DFT results

## Pd5 Se1 Tl1 (space group P4/mmm, tetragonal)
r²SCAN results
magnetic moment: 0.00 μB per atom

## K1 Te2 Tl1 (space group R-3m, rhombohedral)
r²SCAN+rVV10 results
magnetic moment: 0.00 μB per atom

## Ge1 Hg1 Se4 Sr1 (space group Ama2, orthorhombic)
r²SCAN+rVV10 results
magnetic moment: 0.00 μB per atom

## Yb2ReOs3 (space group P63/mmc)
r²SCAN results
remark: the magnetic order is undecided
magnetic moment: 0.12 μB per atom

## KF·2H2O (space group Pmc21)
r²SCAN+rVV10 results
magnetic moment: 0.00 μB per atom

## C2 O2 Rb1 Zr3 (space group P63/mmc, hexagonal)
r²SCAN results
magnetic moment: 0.00 μB per atom

## Ca3 F8 Pb1 (space group Pm-3m, cubic)
HSE06 results
magnetic moment: 0.00 μB per atom

## lithium cobalt phosphate (LiCoPO4) (space group Pnma, orthorhombic)
r²SCAN+U results
magnetic moment: 0.00 μB per atom
measured: saturation moment per atom 0.5143 μB (olivine, orthorhombic, along b, pulsed-field magnetization)

## scandium monohydride (ScH) (space group P-3m1, trigonal)
r²SCAN results
magnetic moment: 0.00 μB per atom

## Y2IrH2 (space group I4/mmm)
r²SCAN results
remark: the magnetic order is undecided
magnetic moment: 0.02 μB per atom

## H2 I1 Li1 Sr1 (space group I4mm, tetragonal)
r²SCAN results
magnetic moment: 0.00 μB per atom

## SrTlIn3 (space group I-4m2)
r²SCAN results
magnetic moment: 0.00 μB per atom